Computed values

Experimentally, unstrained KNbO3 (P4mm) has a volume of 12.98 Å³/atom (diffraction). Within DFT-LDA, KNbO3 (space group P4mm) (-1.5% uniaxial strain along [001]) (remark: doubtful) is found to have an average volume per atom of 12 Å³/atom.
As measured, ZnTe (F-43m) at ambient pressure has a volume of 28.22 Å³/atom (diffraction). Within PET-OMat-S (machine-learned potential), ZnTe (space group F-43m) (at 2 GPa) is found to have an average volume per atom of 28 Å³/atom.
LaMgNi₂Ga₂ (space group P3̄m1) (under 6 GPa) was studied in HSE06 hybrid DFT, where its average volume per atom equals 17 Å³/atom.
SnPtS₄ (space group P3̄m1) (under 1 GPa) was studied in rev-vdW-DF2, where its average volume per atom equals 20 Å³/atom.
Within DFT-LDA, RbK₃Zn₂Se₄ (space group Cm) is found to have an average volume per atom of 28 Å³/atom.
Within EAM (force field), Fe₂Co₃Pt (space group P4mm) (remark: doubtful: it relaxed to a cell whose proportions differ from the given one's by over 8%) is found to have an average volume per atom of 11 Å³/atom.
W2MoS6 (space group Cm) was studied in HSE06+D3(BJ), where its average volume per atom equals 17 Å³/atom.
Experimentally, NiMn (Pm-3m) has a volume of 13.23 Å³/atom (diffraction). Within HSEsol, B2 NiMn (space group Pm3̄m) is found to have an average volume per atom of 12 Å³/atom.
CaCdZn₂S₄ (space group Amm2) (+1.5% uniaxial deformation along [100]) was studied in PET-MAD-S 1.6 (machine-learned potential), where its average volume per atom equals 24 Å³/atom.
Within HISS, Y3AlN (space group Pm-3m) is found to have an average volume per atom of 22 Å³/atom.
In experiments on Cu2O (Pn-3m) at ambient pressure, the volume is 12.96 Å³/atom (diffraction). Within rSCAN, cuprite cuprous oxide (under 4 GPa) is found to have an average volume per atom of 12 Å³/atom.
Measurements on unstrained FeB (Pnma) find a volume of 8.23 Å³/atom (300 K, diffraction). Within r2SCAN meta-GGA, iron monoboride (FeB) (space group P6̄m2) ((112̄0)-plane biaxial strain: +1.5%) is found to have an average volume per atom of 8 Å³/atom.
Within r2SCAN meta-GGA, Ti₂Pd₂GeSi (space group R3m) is found to have an average volume per atom of 17 Å³/atom.
LaLuZrGa₂ (space group I4̄m2) (under 2 GPa) was studied in PET-OMat-S (machine-learned potential), where its average volume per atom equals 24 Å³/atom.
Within r2SCAN+rVV10, GeSb2Te4 (space group R3m) is found to have an average volume per atom of 32 Å³/atom.
Measurements on unstrained V2MoO8 (Cmm2) find a volume of 13.18 Å³/atom (diffraction). V₂MoO₈ (space group Cmm2) ((001)-plane biaxial strain: -1%) was studied in CHGNet 0.3.0 (machine-learned potential), where its average volume per atom equals 14 Å³/atom.